Simulation summary

| compound | space group | system | experiment | functional | remark | result |
|---|---|---|---|---|---|---|
| A15 SnNb3 | - | - | a = 5.29 Å (A15, annealed at 1200 C) | SCAN | - | a 5.293 Å |
| Be | P63/mmc | - | C33 = 336.4 GPa (single crystal, 298 K, adiabatic), C44 = 162.5 GPa (hcp, single crystal, 298 K), C66 = 135.3 GPa (hexagonal) | DFT-PBE | - | elastic modulus C33 380 GPa; elastic modulus C44 165 GPa; elastic modulus C66 143 GPa |
| tetragonal BiOBr | P4/nmm, no. 129 | - | formation enthalpy = -297 kJ/mol | revPBE+D3 | - | enthalpy of formation -1.17 eV/atom |
| α-TeO2 | - | - | electronic permittivity = 5.38 (alpha, tetragonal paratellurite, single crystal, along c, 300 K, FT-IR reflectance) | revPBE | - | optical dielectric constant 5.02 |
| A15 GaV3 | - | - | a = 4.815 Å (Cr3Si type (A15)) | DFT-PBEsol | - | a 4.722 Å |
| half-Heusler SnNiZr | - | - | volume = 19.04 Å³/atom (diffraction) | vdW-DF2 | - | V/N 20.8 Å³/atom |
| LaCsP4O12 | P2_1, no. 4 | - | - | DFT-PBEsol | - | enthalpy of formation -2.54 eV/atom |
| rock salt YbSe | Fm-3m, no. 225 | - | a = 5.932 Å (diffraction) | r2SCAN+rVV10 | - | a 5.783 Å |
| 1T-ZrSe2 | P-3m1 | - | band gap = 1.2 eV | r2SCANh | - | calculated energy gap 1.26 eV |
| spinel Cr2ZnSe4 | - | - | - | PBE0 | - | enthalpy of formation -0.90 eV/atom |
| SnZnCu2Se4 | I-42m, no. 121 | - | volume = 22.93 Å³/atom (diffraction) | DFT (r2SCAN) | - | V/N 23.1 Å³/atom |
| hexagonal Pd2Ge | - | - | - | LAK | - | V/N 16.0 Å³/atom |
| Ag8SiS6 | Pna2_1, no. 33 | - | volume = 19.59 Å³/atom (diffraction) | B3LYP | it relaxed far from the starting structure | V/N 22.1 Å³/atom |
| AlN | F-43m, no. 216 | - | AlN (P63mc): formation enthalpy = -318 kJ/mol (298.15 K) | BEEF-vdW | - | enthalpy of formation -1.36 eV/atom |
| PdH | Fm-3m | - | bulk modulus = 130 GPa (298 K, DAC XRD compression) | PBE+D3 | - | B0 192 GPa |
| defect chalcopyrite Ga2ZnS4 | - | - | - | RPBE | - | calculated energy gap 2.20 eV |
| PbF2 | Fm-3m | - | refractive index = 1.7649 (cubic, single crystal, at 600 nm) | HSE06+D3 | of the electrons alone, at long wavelengths | n 1.75; optical anisotropy Δn 0.000 |
| orthorhombic CrAs | - | - | - | rev-vdW-DF2 | - | B0 94 GPa |
| type-I clathrate K4Si23 | - | - | - | MS2 | - | enthalpy of formation 0.01 eV/atom |
| PtSe2 | P-3m1, no. 164 | - | volume = 20.18 Å³/atom (diffraction) | r2SCAN+D4 | - | V/N 21.6 Å³/atom |
| β-AgI | - | - | a = 4.58, c = 7.49 Å (wurtzite, 93 K) | DFT (r2SCAN) | - | a 4.651 Å; c lattice constant 7.596 Å |
| rock salt KCl | Fm-3m, no. 225 | - | C44 = 6.27 GPa (single crystal, 298 K, adiabatic) | DFT-PBE | - | elastic modulus C33 36.5 GPa; elastic modulus C44 6.6 GPa; elastic modulus C66 6.6 GPa |
| KI | Fm-3m, no. 225 | after r2SCAN+rVV10 structural relaxation | band gap = 6.2 eV (B1 (NaCl-type)) | G₀W₀@HSE06 | - | calculated energy gap 6.76 eV |
| calcite-type MgCO3 | - | - | bulk modulus = 102.8 GPa (magnesite, 298 K) | AM05 | - | B0 105 GPa |